Simulation summary

Task: estimate the PBEsol result for AgPt5 in P-62m.
Answer: compression modulus 245 GPa

Q: What does PBEsol give for PtRhTa2 in Cmmm?
A: The compression modulus is 265 GPa.

Q: What does PET-OMAD-S (machine-learned potential) give for Cd4PbS3Se2 in C2/m?
A: The compression modulus is 66 GPa.

Q: What does PET-OMat-S (machine-learned potential) give for Ta2W2Cu in I4/mmm?
A: The compression modulus is 223 GPa.

Task: estimate the MACE-MPA-0 (machine-learned potential) result for C6H28N6S6Ge2 in P-1.
Answer: compression modulus 15 GPa

Q: What does PBEsol give for B2 AlCo?
A: The compression modulus is 194 GPa.
Experiment gives AlCo (Pm-3m) a bulk modulus of 162 GPa.

Task: estimate the PET-MAD-S 1.6 (machine-learned potential) result for PbPt10Si in Pmmm.
Answer: compression modulus 198 GPa

Task: estimate the HSE06 result for HgCu2Sc3 in P4/mmm.
Answer: compression modulus 88 GPa

Q: What does PET-OMat-S (machine-learned potential) give for NiTe5 in Cmmm?
A: The compression modulus is 18 GPa.

Task: estimate the r2SCAN+D3(BJ) result for CTe2 in Pa-3.
Answer: compression modulus 7 GPa

Task: estimate the PBEsol result for HgCa3O in Pm-3m.
Answer: compression modulus 55 GPa

Task: estimate the SevenNet-l3i5 (machine-learned potential) result for Al2PtRh2IrMn2 in I-4.
Answer: compression modulus 191 GPa